Computed values

Task: estimate the DFT (LDA) result for a (100) slab of stannite CdCu2GeS4 (10.9 Å film).
Answer: calculated electronic band gap 0.70 eV
Measurements on bulk CdCu2GeS4 (orthorhombic wurtzite-like, Pmn21) find a band gap of 2.05 eV (quoted from earlier experiment).

Q: What does mBEEF give for CdSr2TeO6 (C2/m)?
A: The calculated electronic band gap is 2.50 eV.
When CdSr2TeO6 (P21/c) is measured, the band gap is 3.8 eV (powder, diffuse reflectance).

Task: estimate the hybrid DFT (HSE06) result for a (001) slab of intermetallic Ti5NbCo6 (Immm) (11.7 Å film).
Answer: calculated electronic band gap 0.00 eV

Q: What does HISS give for the (100) surface of Ir8Cu (I4/mmm) (16.2 Å film)?
A: The calculated electronic band gap is 0.00 eV.

Q: What does DFT (r2SCAN) give for a (101) slab of lanthanum chromium nitride (La3Cr2N6) (I4/mmm) (3.7 Å film)?
A: The calculated electronic band gap is 0.00 eV.

Q: What does hybrid DFT (HSE06) give for intermetallic Ba2AgCu (P21/m)?
A: The calculated electronic band gap is 0.00 eV.

Q: What does PBEsol+DMFT give for intermetallic Hf2CrIr (P4/mmm)?
A: The calculated electronic band gap is 0.00 eV.

Task: estimate the HSE12s result for a (11-20) slab of zirconium tungsten vanadium carbide (Zr2WVC4) (R3m) (6.3 Å film).
Answer: calculated electronic band gap 0.00 eV

Q: What does hybrid DFT (HSE06) give for the (100) surface of YRhBi2 (P4/nmm) (6.8 Å film) (remark: doubtful)?
A: The calculated electronic band gap is 0.21 eV.

Task: estimate the HSEsol+SOC result for intermetallic MgTaRh2 (P4/mmm).
Answer: calculated electronic band gap 0.00 eV

Q: What does r2SCAN+rVV10 give for a (100) slab of barium cobalt silicide (BaCoSi) (P4/nmm) (9.7 Å film)?
A: The calculated electronic band gap is 0.00 eV.

Task: estimate the DFT (r2SCAN) result for a (100) slab of intermetallic Mg2Zn2Al (P4/mbm) (6.6 Å film).
Answer: calculated electronic band gap 0.00 eV

Q: What does hybrid DFT (HSE06) give for the (11-20) surface of MgCdHg2Te4 (R3m) (11.5 Å film)?
A: The calculated electronic band gap is 1.59 eV.

Task: estimate the hybrid DFT (HSE06) result for a two-dimensional crystal of MnSeF (P3m1) (1 layer).
Answer: calculated electronic band gap 0.00 eV

Task: estimate the WC result for BaSr2Au3O6 (C2/m).
Answer: calculated electronic band gap 0.00 eV

Q: What does DFT-PBEsol give for a (110) slab of rubidium aluminum sulfide (RbAlS2) (Ama2) (13.1 Å film)?
A: The calculated electronic band gap is 2.68 eV.

Q: What does hybrid DFT (HSE06) give for a (110) slab of intermetallic La3ZnIn2 (P4/mmm) (5.3 Å film)?
A: The calculated electronic band gap is 0.00 eV.

Task: estimate the DFT-PBEsol result for a (100) slab of intermetallic Zr3Ga3Al (C2/m) (9.7 Å film).
Answer: calculated electronic band gap 0.00 eV

Q: What does HSEsol give for a (110) slab of intermetallic Sc2Au3Ag (P4mm) (7.4 Å film)?
A: The calculated electronic band gap is 0.00 eV.

Q: What does rVV10 give for a two-dimensional crystal of hafnium zirconium tantalum selenide (HfZrTa2Se8) (C2/m) (1 layer)?
A: The calculated electronic band gap is 0.00 eV.

Task: estimate the r2SCAN+D4 result for Rb2CdZn2S4 (C2/m).
Answer: calculated electronic band gap 2.51 eV

Q: What does r2SCAN+rVV10 give for intermetallic V3Ru2 (P4/mmm)?
A: The calculated electronic band gap is 0.00 eV.

Q: What does revPBE0 give for Cd3Zn3S2SeTe3 (Cm)?
A: The calculated electronic band gap is 2.28 eV.

Task: estimate the DFT (LDA) result for a slab model of the (010) surface of hafnium titanium iridium oxide (Hf2TiIrO8) (about 10 Å thick ({110} on the underlying tetragonal axes), with Se for the outermost O).
Answer: calculated electronic band gap 0.00 eV

Q: What does hybrid DFT (HSE06) give for beryllium cadmium tin arsenide (BeCdSn2As4) (C2)?
A: The calculated electronic band gap is 0.81 eV.

Task: estimate the hybrid DFT (HSE06) result for a (110) slab of copper silicide (Cu8Si) (I4/mmm) (16.0 Å film).
Answer: calculated electronic band gap 0.00 eV

Task: estimate the HSEsol result for a (100) slab of tin platinum oxide (SnPtO4) (Cmmm) (13.1 Å film).
Answer: calculated electronic band gap 1.28 eV

Task: estimate the hybrid DFT (HSE06) result for a (110) slab of intermetallic AgCuAl3 (I4mm) (7.9 Å film).
Answer: calculated electronic band gap 0.00 eV

Task: estimate the DFT-PBEsol result for the (010) surface of LaCo2Zn5 (Immm) (3.6 Å film).
Answer: calculated electronic band gap 0.00 eV

Task: estimate the WC result for full-Heusler GaMnCo2.
Answer: calculated electronic band gap 0.00 eV
In the lab, it shows a band gap of 0 eV (a metal, no gap).

Q: What does hybrid DFT (HSE06) give for the (110) surface of Ag2Sn3Se8 (C2/m) (13.0 Å film)?
A: The calculated electronic band gap is 1.27 eV.

Q: What does HISS+SOC give for Ag2HgSiSe3Te (Cm)?
A: The calculated electronic band gap is 1.11 eV.